Simulation summary

Within PBEsol, MnAu5 (Pmmn) (+2.4% biaxial strain in the (100) plane, other dimensions held) (remark: doubtful) is found to have an E(ε) − E(0) of 17.61 meV atom⁻¹.

Fe2Co3Pt2Ni (I-4m2) was studied in PBEsol+DMFT, where its largest long-lived d-shell local moment in the paramagnetic state equals 2.386 μB and its largest unscreened (instantaneous) d-shell local moment equals 2.682 μB.

Within r2SCAN+SOC, W2FeB2 (P4/mbm) is found to have a magnetization M of 0.42 μB/atom.

Within PBEsol, hexagonal Pu2Ni (P-62m) (remark: not the ground state; doubtful: the result may have an error that comes from the set-up or the analysis) is found to have an average distance from the Ni site to the atoms in its nearest-neighbour shell of 2.781 Å.

orthorhombic Sc4CSeS2 (Fmmm) was studied in LDA, where its computed bandgap equals 0.00 eV.

IrAu5 (Cmmm) was studied in r2SCAN (remark: doubtful: it includes the strain energy of another functional's geometry), where its enthalpy of formation equals 0.27 eV/atom.

monoclinic Ag2HgSiSTe3 (Cm) was studied in SevenNet-0 (machine-learned potential), where its volume equals 30.3 Å3/atom.

monoclinic BaCa2Ag3O6 (C2/m) was studied in LDA, where its enthalpy of formation equals -1.90 eV/atom.

Within PBE0@PBE, orthorhombic KAsHf2O6 (Amm2) (pressurized to 9 GPa) is found to have a computed E_g (direct) of 6.107 eV.

Within PBEsol, tetragonal Pb2VO4 (I4/mmm) (in the unit cell of Ba2VO4) is found to have a mean nearest-neighbour distance of 2.178 Å and an average Pb-site bond length (9 nearest neighbors) of 2.748 Å.

In the lab, CdI2 (P63mc) shows a smallest direct gap of 3.8 eV (at an unstated temperature, by optical reflectivity, on a single crystal). 2H-CdI2 (P-3m1) was studied in LDA, where its computed E_g (direct) equals 2.504 eV.

Sr4Bi2Se (I4/mmm) was studied in HSE06, where its volume equals 40.0 Å3/atom.